First-principles data

M06-2X run on MgZnO2 in P3m1, +4.5% uniaxial strain along [0001] finished: calculated smallest direct gap = 6.651 eV [lab value: MgZnO2 (alloy, P63mc): band gap = 4.5 eV (film)]
DFT (LDA) run on FePd7 in Fm-3m, No. 225 finished: density of states within about 0.2 eV of the Fermi level = 1.384 states/eV per atom, spin polarisation near the Fermi level = -27.66 %, largest spin moment on one atom = 3.178 μB